First-principles data

Within AM05, UAsTe (P4/nmm) ((001)-plane biaxial strain: +3%) is found to have a magnetic moment of 0.70 Bohr magnetons per atom. In experiments on unstrained UAsTe (I4/mmm), the saturation moment per atom is 0.43 μB (magnetization).